1. manganese(II) telluride (MnTe) (P63/mmc, hexagonal), under biaxial strain of -1.2% in the (0001) plane: DFT-PBE (remark: doubtful: it relaxed to a cell whose proportions differ from the given one's by over 8%) volume 23.9 Å³ per atom [measured: unstrained MnTe (Fm-3m): volume 26.73 Å³/atom (diffraction)]
2. ordered Sn0.5Si0.5O2 (F222, orthorhombic), under biaxial strain of -1% in the (001) plane: PBE+D3(BJ) (remark: doubtful) hole mass (harmonic mean over directions) 2.093 m_e
3. Cu2SeBr2 (Pmmm): DFT (LDA) (remark: doubtful: it relaxed to a cell whose proportions differ from the given one's by over 8%) energy of formation -0.20 eV per atom
4. Sr2TiSnO6 (strontium titanium tin oxide) (P4/mmm, tetragonal): DFT-PBE volume 13.0 Å³ per atom
5. cadmium(II) iodide (CdI2), ultrathin sheet: PET-OMat-S (machine-learned potential) mean in-plane Young's modulus of the sheet 18.91 N/m
6. ordered InP0.5As0.5 (P-4m2, tetragonal), under biaxial strain of +0.5% in the (001) plane: DFT-PBEsol strain normal to the (001) plane -0.561 %
7. CuRuCoNi (F-43m): DFT-PBEsol volume 11.7 Å³ per atom
8. LaNdFeO4 (I4mm): DFT-r2SCAN calculated band gap 0.00 eV